Calculated properties

compound; symmetry; method; remark; result; measured
CrZr30TiO15N33; P1; DFT (r2SCAN); -; density ρ 5.68 g/cm³; -
Ca2LaHf6N9; P-31m; DFT (r2SCAN); -; "density ρ 10.21 g/cm³; energy of cohesion 6.79 eV/atom; density of states at the Fermi level 0.221 per eV per atom"; -
RbHoO2; R-3m; DFT (r2SCAN); -; "density ρ 6.98 g/cm³; energy above the lowest-energy combination of other phases -110 meV per atom"; -
ZrCoGa2; I4mm; DFT (r2SCAN); -; ΔEf -0.51 eV/atom; -
BiAs; Pnma; r2SCAN+rVV10; -; net spin moment 0.00 Bohr magnetons per atom; -
KPdAs2; P2/m; r2SCAN+rVV10; -; ΔEf -0.47 eV/atom; -
ZnBr2; R-3m; r2SCAN+U, scaled to measurement; -; photoluminescence (PL) emission energy of divalent manganese from r2SCAN with a Hubbard U correction 1.81 eV; -
LiIn2GaAs2Te2; P-4m2; r2SCAN+rVV10; -; cell volume per atom 28.6 Å³ per atom; -
Cu2Ta4O11; C2/c; hybrid DFT (HSE06); -; calculated band-gap energy 2.71 eV; -
orthorhombic zinc tin nitride; Pna21; DFT (PBEsol); -; bulk modulus 148 GPa; -
(110)-oriented half-Heusler ScPtSb surface; F-43m; DFT (r2SCAN); -; work function φ 3.90 eV; -
(20-23)-oriented calcium monotelluride surface; P63/mmc; DFT (r2SCAN); -; surface energy σ 0.57 J/m2; -
TlYTeSe; P63mc; r2SCAN+rVV10; -; net spin moment 0.00 Bohr magnetons per atom; -
Cd15Zn16HfSiTe31; Cm; DFT (r2SCAN); -; cell volume per atom 31.8 Å³ per atom; -
ThCo4B; P6/mmm; DFT (r2SCAN); the magnetic order is undecided; "max. atomic moment 1.85 μ_B; μ0M 0.52 T; absolute spin polarisation at the Fermi level 36 %"; -
PdHf15O32; P1; G0W0 from r2SCAN, before the exciton; -; calculated G0W0 band gap without excitonic effects 3.70 eV; -
ZnReO3F3; Pmn21; hybrid DFT (HSE06); -; "calculated smallest direct gap 4.79 eV; calculated fundamental gap including spin–orbit effects 4.55 eV"; -
Sn3WTe5; Pc; HSE06+D3; -; net spin moment 0.00 Bohr magnetons per atom; -
NbIr3; P63/mmc; DFT (r2SCAN); -; "density ρ 18.76 g/cm³; energy above the lowest-energy combination of other phases 7 meV per atom; energy of cohesion 7.60 eV/atom; density of states at the Fermi level 0.35 per eV per atom"; NbIr3 (L12, Pm-3m): density 18.8 g/cm³
Mn2AsTe; P-6m2; DFT (r2SCAN); -; "rigidity modulus 22 GPa; Young's modulus 59 GPa"; -
Ba4Sb2Te; Pnma; r2SCAN+rVV10; -; bulk modulus 26 GPa; -
gadolinium titanium niobate; Pna21; DFT (r2SCAN); -; bulk modulus 165 GPa; -
LuNiGa4; Cmcm; DFT (r2SCAN); -; net spin moment 0.00 Bohr magnetons per atom; -
Cu3SbS3; Pnma; HSE06+D3; -; cell volume per atom 17.3 Å³ per atom; Cu3SbS3 (I-43m): volume 19.51 Å³/atom (diffraction)